- Cs4CrTe4 (I-42m): MACE-MPA-0+D3(BJ) (machine-learned potential) atomic volume 47.5 Å³ per atom
- Bi2AlS4Cl (C2/m), at 1.5 GPa: r²SCAN harmonic mean of the directional hole effective masses 0.613 mₑ
- β-zinc molybdenum oxide: GGA-PBEsol strong-absorption edge at α = 10 × 10⁴ cm⁻¹ 2.776 eV, reflectance at 589 nm 25.70 %, refractive index n (λ = 589 nm) 3.056, imaginary refractive index (589 nm) 0.008, refractive index n (λ = 193 nm) 2.087
- AgCu7O4 (C2/m): GGA-PBEsol atomic volume 13.0 Å³ per atom
- MnNi3Ga2 (P-3m1), up-up-down spin configuration: GGA-PBEsol average distance from each atom to its closest neighbor 2.446 angstrom
- NaLi2MoF6 (R-3): MS1 max. atomic spin moment ms 2.592 μ_B
- tantalum(IV) carbide (P-62m), -3% (10-10) biaxial strain: GGA-PBEsol near-Fermi-level density of states (DOS, window half-width ≈ 0.2 eV) 0.620 states/eV per atom, strain energy per atom 19.71 meV atom⁻¹, average in-plane normal stress (+ tensile, − compressive) -9.673 GPa
- Sr3Fe2O4Cl2 (I4/mmm): HSE max. atomic spin moment ms 3.717 μ_B; vs observed: ordered moment = 2.82 μB (for Fe)